DFT results

Q: What does r²SCAN give for tetragonal PuPd₂Si₂ (space group I4/mmm)?
A: The maximum magnetic moment on an individual atom is 4.90 Bohr magnetons, the μ0M is 0.00 T, the magnitude of the spin polarisation P at the Fermi energy is 0.00 % and the ferromagnetic stabilization energy relative to the lowest competing magnetic order is -30 meV per magnetic atom.

When CeCuGe (P63/mmc) is measured, the ordered moment is 1.11 μB (for Ce, 1.5 K, neutron powder diffraction) and the saturation moment per atom is 0.4 μB (powder, 4.2 K, magnetization to 35 T extrapolated to zero field).
Task: estimate the r²SCAN result for hexagonal CeCuGe (space group P6₃/mmc) (remark: the magnetic order is undecided).
Answer: maximum magnetic moment on an individual atom 0.97 Bohr magnetons, μ0M 0.19 T, magnitude of the spin polarisation P at the Fermi energy 79 % and ferromagnetic stabilization energy relative to the lowest competing magnetic order 3 meV per magnetic atom

Task: estimate the r²SCAN+U result for monoclinic RbCrF₄ (space group C2/c).
Answer: maximum magnetic moment on an individual atom 2.37 Bohr magnetons, μ0M 0.00 T and ferromagnetic stabilization energy relative to the lowest competing magnetic order -7 meV per magnetic atom

Q: What does rev-vdW-DF2 give for monoclinic CrICl₂ (space group C2/m) (remark: the magnetic order is undecided)?
A: The maximum magnetic moment on an individual atom is 2.70 Bohr magnetons, the μ0M is 0.33 T and the ferromagnetic stabilization energy relative to the lowest competing magnetic order is -1 meV per magnetic atom.